Simulation summary

Ga8P5N2Sb (R3m) was studied in PET-OMAD-S (machine-learned potential), where its volume equals 19 Å³ per atom.
Within r²SCAN, Ge₅S₂Se₃ (C2/m, No. 12) is found to have a volume of 21 Å³ per atom.
Within PET-OMat-S (machine-learned potential), Pt₄MoTi (F-43m, No. 216) is found to have a volume of 17 Å³ per atom.
Experiment gives unstrained MoN (P63mc) a volume of 10.01 Å³/atom (diffraction). MoN (P63/mmc) (+0.8% biaxial strain in the (10-10) plane) was studied in PET-OMat-S (machine-learned potential), where its volume equals 10 Å³ per atom.
Within r2SCAN+rVV10, NiPb3P4 (I-42m) (+2% biaxial strain in the (100) plane) is found to have a volume of 25 Å³ per atom.
SbIn₂Bi₃ (P-6m2, No. 187) was studied in GGA-PBE, where its volume equals 32 Å³ per atom.
zincblende AlP (F-43m, No. 216) (-1.5% uniaxial strain along [001]) was studied in GGA-PBEsol, where its volume equals 20 Å³ per atom.
In the lab, unstrained ZnY (Pm-3m) shows a volume of 22.56 Å³/atom (diffraction). Within GGA-PBEsol, B2 ZnY (+1% biaxial strain in the (111) plane) is found to have a volume of 22 Å³ per atom.
NiPd₂Co₂Fe₅ (Amm2, No. 38) was studied in SevenNet-0 (machine-learned potential), where its volume equals 13 Å³ per atom.
Pb4SSeTe2 (Pm) was studied in rev-vdW-DF2, where its volume equals 32 Å³ per atom.
In the lab, unstrained CuAl2 (I4/mcm) shows a volume of 14.96 Å³/atom (diffraction). fluorite-type CuAl₂ (-3% biaxial strain in the (001) plane) was studied in PET-OMat-S (machine-learned potential), where its volume equals 16 Å³ per atom.
Measurements on RuAs2 (Pnnm) find a volume of 16.61 Å³/atom (diffraction). Within WC, marcasite-type RuAs2 (Pnnm) is found to have a volume of 17 Å³ per atom.
Within MACE-MPA-0 (machine-learned potential), Al₂ScGaO₆ (Pmma, No. 51) (Pmma order with 67% unlike pairs) is found to have a volume of 10 Å³ per atom.
Within PBE+D3(BJ), Bi4AsTe4Cl (C2/m) (-2% biaxial strain in the (100) plane) is found to have a volume of 31 Å³ per atom.
Ti₂SrBaO₆ (Imm2, No. 44) (+2.4% uniaxial strain along [100]) was studied in rigid-ion Morse (force field) (remark: doubtful), where its volume equals 13 Å³ per atom.
Within r²SCAN, PtIrMn₆ (P-6m2, No. 187) is found to have a volume of 12 Å³ per atom.